Mg₂Cu intermetallic (Fddd)
functional: BEEF-vdW
remark: doubtful: it includes the strain energy of another functional's geometry
E_f: -0.10 eV/atom
experiment: formation enthalpy -29 kJ/mol (by calorimetry)

barium tungsten oxide (Ba₃WO₆) (P2₁/c)
functional: LAK
remark: doubtful: it includes the strain energy of another functional's geometry
E_f: -2.96 eV/atom

CsMgBr3 (P63/mmc)
functional: DFT (PBEsol)
E_f: -1.81 eV/atom

Pt₇Cu₅ intermetallic (Pmm2)
functional: r2SCAN+rVV10
remark: doubtful: it includes the strain energy of another functional's geometry
E_f: -0.13 eV/atom